First-principles data

[PBEsol] rocksalt SnTe [Fm3̄m, No. 225]: cell length a = 6.278 Å, volumetric mass density = 6.612 g/cm3, mean nearest-neighbour (NN) spacing = 3.139 Å; vs experimental value: a = 6.313 Å (powder X-ray diffraction), density = 6.44 g/cm³ (rock salt, 300 K)